crystal	space group	system	theory	mean atomic volume [Å³/atom]	experiment
rhombohedral KBiSSe	R3m	-	r²SCAN	28.9	-
tetragonal Ir5Ni	P4/mmm	-	HSE	13.4	-
orthorhombic Cd2Mg2S3Se	Pmm2	-	TM	24.5	-
monoclinic RbK2InCl4	P2/m	biaxially strained by +0.75% in the (001) plane	GGA-PBEsol	31.9	-
cubic W2MnRu	Fm-3m	-	rMS-RPBEl	14.3	-
cubic TiAuIn	F-43m	-	SCAN	20.3	-
trigonal MoNb3C2N2	P3m1	-	r2SCAN+SOC	10.9	-
Zn5SSe4	I-4	-	Stillinger-Weber (force field)	22.2	-
AlBP2	R3m	+2% uniaxial strain along [0001]	r2SCANh	16.1	-
trigonal HgPd2Cu3	P-3m1	-	r²SCAN	14.0	-
tetragonal SZO	-	-	vdW-DF3-opt1	13.8	SrZrO3 (Pnma): volume 13.79 Å³/atom (diffraction)
rhombohedral Ga2AlB2P5	R3m	-	r2SCAN0+SOC	16.6	-
trigonal CsLaS2O8	P-3m1	-	GGA-PBEsol	19.8	CsLaS2O8 (P21/c): volume 15.53 Å³/atom (diffraction)
KLiAg3NBr2	R3m	-	r²SCAN	21.9	-
In3AlNAs3	Cm	-	PET-OMat-S (machine-learned potential)	23.7	-
rhombohedral Sn2TiSe6	R-3	-	HSE06+D3(BJ)	23.6	-